{"formula": "cubic CdLiAs", "sg": "F-43m, cubic", "case": "with the lattice vectors of LiZnAs", "xc": "GGA-PBEsol", "hole mass (harmonic mean over directions) [m_e]": 0.102}
{"formula": "trigonal ordered In0.5Al0.5N", "sg": "P3m1, trigonal", "xc": "RPBE", "hole mass (harmonic mean over directions) [m_e]": 0.408}
{"formula": "tetragonal PbHCl", "sg": "P4/nmm, tetragonal", "case": "with the lattice vectors of PbFCl", "xc": "GGA-PBEsol", "hole mass (harmonic mean over directions) [m_e]": 0.402}
{"formula": "wurtzite GeC", "case": "external pressure of 4.5 GPa", "xc": "TPSS", "hole mass (harmonic mean over directions) [m_e]": 0.466}
{"formula": "alpha-BeO", "case": "external pressure of 3 GPa", "xc": "LDA", "hole mass (harmonic mean over directions) [m_e]": 1.053}
{"formula": "trigonal Au3CsS2", "sg": "P-3m1, trigonal", "xc": "GGA-PBEsol", "hole mass (harmonic mean over directions) [m_e]": 0.425, "shear modulus (Hill average) [GPa]": 5.50, "Young's modulus (Hill average) [GPa]": 14.28, "elastic constant C11 [GPa]": 24.72, "elastic constant C12 [GPa]": 11.67}
{"formula": "magnesite (MgCO3)", "case": "ε_biax = -0.5% in the (0001) plane", "xc": "TPSS", "hole mass (harmonic mean over directions) [m_e]": 3.108, "energy relative to the unstrained cell [meV/atom]": 0.516, "mean in-plane stress, positive in tension [GPa]": -1.411}
{"formula": "zinc-blende AlP", "case": "uniaxial strain ε = +2% along [001]", "xc": "GGA-PBE", "hole mass (harmonic mean over directions) [m_e]": 0.344, "energy relative to the unstrained cell [meV/atom]": 2.252, "uniaxial stress, positive in tension [GPa]": 1.781}
{"formula": "wurtzite Si0.5Ge0.5", "sg": "P63mc, hexagonal", "xc": "GLLB-SC", "hole mass (harmonic mean over directions) [m_e]": 0.190}
{"formula": "Ruddlesden-Popper Sr2TiO4", "sg": "I4/mmm", "xc": "r²SCAN", "hole mass (harmonic mean over directions) [m_e]": 1.497}
{"formula": "tetragonal Zn3STe2", "sg": "I-4m2, tetragonal", "xc": "GLLB-SC", "hole mass (harmonic mean over directions) [m_e]": 0.260}
{"formula": "cubic ZnSe", "case": "uniaxial strain ε = -2% along [001]", "xc": "GGA-PBE", "hole mass (harmonic mean over directions) [m_e]": 0.206, "energy relative to the unstrained cell [meV/atom]": 1.363, "uniaxial stress, positive in tension [GPa]": -0.896, "measured": "unstrained ZnSe (F-43m): hole mass = 0.6 m_e (density-of-states)"}
{"formula": "tetragonal InBN2", "sg": "P-4m2, tetragonal", "xc": "mBJ", "hole mass (harmonic mean over directions) [m_e]": 0.492}
{"formula": "tetragonal Cd2MgSe3", "sg": "I-4m2, tetragonal", "xc": "GGA-PBEsol", "hole mass (harmonic mean over directions) [m_e]": 0.263}
{"formula": "cadmium thiogallate (Ga2CdS4)", "case": "external pressure of 1.5 GPa", "xc": "GGA-PBEsol", "hole mass (harmonic mean over directions) [m_e]": 0.429, "shear modulus (Hill average) [GPa]": 23.73, "Young's modulus (Hill average) [GPa]": 61.08, "elastic constant C11 [GPa]": 67.23, "elastic constant C12 [GPa]": 32.38, "measured": "Ga2CdS4 (I-4) at ambient pressure: hole mass = 0.59 m_e (single crystal, 10 K, analysis of measured exciton spectra)"}
{"formula": "trigonal AlBPSb", "sg": "P3m1, trigonal", "xc": "GGA-PBEsol", "hole mass (harmonic mean over directions) [m_e]": 0.275, "shear modulus (Hill average) [GPa]": 57.92, "Young's modulus (Hill average) [GPa]": 143.4, "elastic constant C11 [GPa]": 181.0, "elastic constant C12 [GPa]": 49.79}